| Compound | Space group | System | Theory | Remark | Atomic volume [Å³/atom] | expt. |
|---|---|---|---|---|---|---|
| calcium metastannate (CaSnO₃) | R3̄, #148 | - | MACE-MPA-0 (machine-learned potential) | - | 13.9 | volume = 13.29 Å³/atom (diffraction) |
| Mo₆IrAl | Pm3̄, #200 | - | DFT-PBEsol | - | 15.0 | - |
| Ta₇Mo | Cmmm, #65 | -2.4% biaxial strain in the (010) plane | hybrid DFT (HSE06) | - | 17.4 | - |
| Li₃Zn | P6₃/mmc, #194 | - | SevenNet-l3i5 (machine-learned potential) | - | 16.6 | - |
| NiPtPd₈Bi₂ | C2/m, #12 | at 3 GPa | hybrid DFT (HSE06) | - | 15.7 | - |
| TiCr₂Mn | F4̄3m, #216 | - | hybrid DFT (HSE06) | - | 11.8 | - |
| MgAgAuGeS4 | I-4 | - | DFT (r2SCAN) | - | 22.1 | - |
| ZrPt₂SSe₅ | P3m1, #156 | - | GFN1-xTB (tight binding) | doubtful: it relaxed to a cell whose proportions differ from the given one's by over 8% | 19.8 | - |